DFT results

With r²SCAN, we obtain for MgAgP in No. 129 a lattice constant a of 3.958 Å, a lattice constant c of 6.762 Å, a density of 5.115 g/cm³, a mean distance to the nearest neighbour of 2.618 Å and a mean distance from P to its 9 nearest neighbours of 2.756 Å.
Calculations on ordered NaSrZn₀.₅Hg₀.₅Bi in No. 115 (SL with (m, n) = (3, 3)) with PET-MAD-S 1.6 (machine-learned potential) yield a volume of 30.6 Å³ per atom.
Calculations on WCo₅ in No. 65 with LDA yield a net magnetic moment of 0.37 μB per atom.
Calculations on HfFe4Zn in F-43m with v2-sregTM yield a density of states within about 0.4 eV of the Fermi level of 0.726 states/eV per atom, a spin polarisation near the Fermi level of -17.06 % and a largest spin moment on one atom of 1.635 μB.
Calculations on BaSiGe in No. 10 (SL with (m, n) = (1, 1)) with MS-B86bl yield a reflectance at 589 nm of 45.86 %, a refractive index at 589 nm of 3.743, an extinction coefficient at 589 nm of 2.271, a refractive index at 193 nm of 0.768 and an extinction coefficient at 193 nm of 2.150.
Calculations on Sr2Ni4GaGe in Pmm2 (1 + 1 superlattice) with PBEsol yield a volume of 18.8 Å³ per atom.
Calculations on ordered In₀.₂₅Ga₀.₂₅Al₀.₅Sb₀.₅As₀.₅ in No. 16 (SL with (m, n) = (2, 2)) with PBEsol yield a density of states within about 0.4 eV of the Fermi level of 0.378 states/eV per atom.
Calculations on half-Heusler TmPtSb with LDA yield a calculated band gap of 0.00 eV.
Calculations on SrAgBiSe₃ in No. 11 with SevenNet-0+D3(BJ) (machine-learned potential) yield a volume of 26.5 Å³ per atom.
With r²SCAN+rVV10, we obtain for ordered SnSe₀.₅S₀.₅ in No. 2 (SL with (m, n) = (4, 4)) a mean electron effective mass of 0.20 electron masses.
Calculations on Mg₂RuIrZn₂ in No. 38 (SL with (m, n) = (1, 1)) with r²SCAN yield a net magnetic moment of 0.12 μB per atom.
With vdW-DF, we obtain for TaFe₂Pt in No. 123 a density of states within about 0.4 eV of the Fermi level of 0.803 states/eV per atom, a spin polarisation near the Fermi level of -55.93 % and a largest spin moment on one atom of 1.651 μB.
Calculations on La₂Ir₂Zn in No. 71 with PBEsol yield a calculated band gap of 0.00 eV.
With r²SCAN, we obtain for rutile-type WO₂ a density of 10.77 g/cm³, a mean distance to the nearest neighbour of 1.971 Å, a lattice constant a of 4.979 Å, a lattice constant c of 2.686 Å and a mean distance from W to its 6 nearest neighbours of 2.024 Å. When WO2 (P21/c) is measured, the density is 11.05 g/cm³.
With PBEsol, we obtain for CoIrAl₂ in No. 123 (SL with (m, n) = (2, 2)) a net magnetic moment of 0.05 μB per atom.
Calculations on BaMgBiH in No. 129 with PET-OMat-S (machine-learned potential) yield a bulk modulus of 26 GPa.
With LDA, we obtain for RbCuC2 in P42/mmc a mean electron effective mass of 0.37 electron masses.
With PBEsol, we obtain for ordered Si₀.₅Ge₀.₅S₂ in No. 82 (SL with (m, n) = (1, 1)) a mean electronic relative permittivity of 5.867, a long-wavelength refractive index (mean over directions) of 2.422 and a birefringence (extraordinary less ordinary index) of 0.051.
Calculations on ordered ZnTe₀.₅Se₀.₅ in No. 122 with r²SCAN yield a volume of 25.5 Å³ per atom.
With PBEsol, we obtain for HfRh in No. 221 a lattice constant a of 3.240 Å, a density of 13.74 g/cm³, a mean distance to the nearest neighbour of 2.806 Å and a mean distance from Rh to its 8 nearest neighbours of 2.806 Å. When it is measured, a = 3.227 Å (diffraction).
Calculations on SbInO₃ in No. 161 with OFR2 yield a volume of 15.2 Å³ per atom.
Calculations on Mg₄Ta₂Pd₃Pt₃ in No. 51 (SL with (m, n) = (2, 2)) with LDA (remark: doubtful: it includes the strain energy of another functional's geometry) yield a formation energy of -0.68 eV per atom.
Calculations on Sr₂CaMgCd₂Sb₂As₂ in No. 8 with HSE06 yield a calculated band gap of 0.89 eV.
Calculations on CaLaTe2 in P4/mmm with r²SCAN yield a density of 5.389 g/cm³, a mean distance to the nearest neighbour of 3.219 Å, a lattice constant a of 4.553 Å, a lattice constant c of 6.454 Å and a mean distance from Te to its 6 nearest neighbours of 3.222 Å.